Simulation summary

1. Ba2BiTaO6 [C2/m]: r²SCANh calculated bandgap energy 3.49 eV; vs expt.: Ba2BiTaO6 (R-3): band gap 3.2 eV (film, 40 nm, optical absorption)
2. cubic AlAsS [P2₁3, no. 198]: r²SCAN+rVV10 net magnetic moment μ 0.00 μ_B/atom
3. hexagonal Ge₂InNi₃ [P6/mmm, no. 191], element: In: a learned potential, harmonic, on a structure that the potential relaxed and DFT didn't frequency of the softest zone-centre optic mode with a machine-learning interatomic potential (negative when imaginary) 69 cm^-1, highest Γ-point phonon frequency without LO-TO splitting (machine-learning potential) 300 cm^-1, lowest vibrational wavenumber among modes that double the unit cell (machine-learned force field, negative when imaginary) 60 cm^-1, largest imaginary phonon frequency from a machine-learning potential (given as negative, 0 if none) 0 cm^-1, highest phonon frequency from a machine-learned interatomic potential 330 cm^-1, MLIP-predicted mean phonon wavenumber 174 cm^-1
4. Cs4Zn2SnGeTe8 [P-1]: r²SCAN+rVV10 density 4.88 g/cm³, formation energy with respect to competing phases 1 meV per atom, crystal binding energy relative to isolated atoms 2.90 eV/atom
5. orthorhombic HfPSTa(103) [Imm2, no. 44]: DFT-r2SCAN surface energy 1.91 J/m²
6. monoclinic As₂S₂Se [C2/c, no. 15]: r²SCAN+rVV10 shear elastic modulus 8 GPa, Young's modulus E 22 GPa
7. tetragonal Al₃GaN₄ [I-42m, no. 121]: DFT-HSE06 volume per atom 10.6 Å3/atom
8. hexagonal Nb₄S₃Se [P-6m2, no. 187]: DFT-r2SCAN shear elastic modulus 99 GPa, Young's modulus E 250 GPa
9. triclinic AlF₇Mg₂ [P-1, no. 2]: DD-RSH-CAM calculated bandgap energy 14.32 eV
10. YNb3O6 [P-62m], temperature: 300: DFT-HSE06 κ_ph at 300 K along the most thermally conductive direction, from the BTE at the HSE06 level 43.00 W/mK, κ_L,avg (300 K, isotopically pure, BTE, HSE06) 34.33 W/mK, relative contribution of four-phonon processes to the scattering of heat-carrying modes at 300 K, from the Boltzmann transport equation with HSE06 2.5 %, phonon MFP at 50% of cumulative κ_L at 300 K from the HSE06 Boltzmann transport equation 52.0 nm, a-axis lattice thermal conductivity at 300 K (BTE, HSE06) 43.00 W/mK, lattice thermal conductivity κ_b at 300 K from HSE06 BTE calculations 43.00 W/mK
11. rhombohedral AlB₄Mg₂O(01-12) [R-3m, no. 166]: DFT-r2SCAN vacuum work function 3.05 eV
12. tetragonal Ga₆PdY [P4/mmm, no. 123], element: Y: PBEsol, harmonic lowest Γ-point optical phonon frequency (PBEsol, negative if imaginary) 38 cm^-1, highest zone-centre vibrational frequency in PBEsol neglecting LO–TO splitting 280 cm^-1, lowest phonon frequency at cell-doubling q-points (PBEsol, negative if imaginary) -36 cm^-1, most negative phonon frequency (PBEsol, 0 if no imaginary modes) -36 cm^-1, maximum lattice vibrational frequency at the PBEsol level 288 cm^-1
13. tetragonal Al₂Sb₄SnZn [I-4, no. 82], temperature: 300: Boltzmann equation in PET-MAD, on a structure that the potential relaxed and DFT didn't coherence fraction κ_C/κ_L at 300 K (MLIP, BTE) 0.26 %, 4ph share of the total scattering rate of heat-carrying phonons at 300 K (phonon BTE with an ML potential) 12.8 %, mean free path above which phonons carry half of the heat at 300 K (Boltzmann transport, machine-learned potential) 749.8 nm, lattice contribution to the a-axis thermal conductivity at 300 K (MLFF + BTE) 22.94 W/mK, κ_L along b at 300 K (BTE, MLIP) 22.94 W/mK, c-axis phonon thermal conductivity κ_ph at T = 300 K (Boltzmann transport equation, MLFF) 20.32 W/mK
14. orthorhombic BCuS₂ [Pmc2₁, no. 26]: DFT-r2SCAN net magnetic moment μ 0.00 μ_B/atom
15. Pa2Ir2Sn [P4/mbm]: DFT-r2SCAN shear elastic modulus 53 GPa, Young's modulus E 144 GPa
16. monoclinic GaInSe₅ [Cc, no. 9]: DFT-r2SCAN enthalpy of formation -0.47 eV/atom
17. orthorhombic GeSeSnTe [Pmn2₁, no. 31], temperature: 900, bands: hse06, carriers: holes, doping: 19: perturbation theory (r²SCAN) AMSET input high-frequency relative permittivity 16.0
18. K3Li2AlGe2S8 [P1], temperature: 300: DFT-r2SCAN largest eigenvalue of κ_lat (r2SCAN, phonon BTE, T = 300 K) 0.76 W/mK, directionally averaged lattice thermal conductivity κ_l at 300 K for a monoisotopic composition (Peierls–Boltzmann equation, r2SCAN) 0.50 W/mK, four-phonon scattering rate of heat-carrying phonons normalized to their total rate at 300 K (Boltzmann equation, r2SCAN functional) 23.1 %, mean free path above which phonons carry half of the heat at 300 K (Boltzmann transport, r²SCAN) 5.6 nm, r2SCAN phonon thermal conductivity in the a direction at 300 K from Boltzmann transport theory 0.40 W/mK, lattice thermal conductivity along the b axis at 300 K (BTE, r2SCAN) 0.43 W/mK
19. tetragonal GeIr₃(101) [I4/mcm, no. 140]: DFT-r2SCAN surface energy 2.11 J/m²
20. tetragonal Sc₂Te₂Zr [I4/mmm, no. 139]: DFT-r2SCAN density 5.28 g/cm³, formation energy with respect to competing phases 159 meV per atom, crystal binding energy relative to isolated atoms 4.57 eV/atom, D(E_F) 0.75 per eV per atom
21. monoclinic Al₂MgO₁₀Ti₃ [Cm, no. 8]: DFT-r2SCAN (remark: without LO-TO splitting) maximum zone-center phonon frequency (no LO-TO splitting) 844 cm^-1
22. CaSc3CO3 [I4132]: DFT-r2SCAN density 4.05 g/cm³, crystal binding energy relative to isolated atoms 6.49 eV/atom, D(E_F) 0.233 per eV per atom
23. monoclinic As₄Ga₂Sr₃ [C2/c, no. 15]: r²SCANh calculated bandgap energy 1.54 eV
24. tetragonal BaIr₂Sn₂ [P4/nmm, no. 129]: DFT-r2SCAN net magnetic moment μ 0.00 μ_B/atom